- InAlWO₆ (P-31c, trigonal), +2% biaxial strain in the (0001) plane: r2SCAN meta-GGA calculated VBM–CBM gap 2.90 eV
- Ti₃TaRu₄ (P4/mmm, tetragonal): HSE06 hybrid DFT calculated VBM–CBM gap 0.00 eV
- Cs₂SbOF₅ (I4mm, tetragonal), on the lattice of Cs2BiOF5: HSE06 hybrid DFT calculated VBM–CBM gap 5.00 eV
- Cd3ZnO4 (Cmmm): DFT-LDA calculated VBM–CBM gap 0.00 eV [experimental value: Cd3ZnO4 (alloy, Fm-3m): optical gap 2.8 eV]
- Cs₂PoBrCl₅ (I4mm, tetragonal): DFT (PBEsol) calculated VBM–CBM gap 2.99 eV
- HgP2 (Pna21), +1.5% uniaxial strain along [001], other dimensions held: HSE06 hybrid DFT calculated VBM–CBM gap 1.90 eV
- W₂SiGe (Pmmm, orthorhombic), on the lattice of Ti2SiGe: r2SCAN meta-GGA calculated VBM–CBM gap 0.00 eV
- Cu₂HgSnSe₃Te (Cm, monoclinic), -1% biaxial strain in the (010) plane: HSE06 hybrid DFT (remark: doubtful) calculated VBM–CBM gap 0.35 eV
- WPt₂Ni (I4/mmm, tetragonal): HISS calculated VBM–CBM gap 0.00 eV
- InAl₅P₆ (R3, rhombohedral), on the lattice of InGa5P6: revM11 calculated VBM–CBM gap 7.01 eV
- Pt3CuAl2 (P3m1), +2.4% biaxial strain in the (0001) plane: DFT (PBEsol) calculated VBM–CBM gap 0.00 eV
- HfTa2TiN2 (Pm): PBEsol+DMFT calculated VBM–CBM gap 0.00 eV
- HfZrZnGa (I-4m2): HSE06 hybrid DFT calculated VBM–CBM gap 0.00 eV
- InGa₄AsSb₄ (R3m, rhombohedral): HSE06 hybrid DFT calculated VBM–CBM gap 0.00 eV
- TiAu₃ (R-3m, rhombohedral): optB88-vdW calculated VBM–CBM gap 0.00 eV
- F (C2/m), at 1.5 GPa: DD-r2SCANH calculated VBM–CBM gap 11.06 eV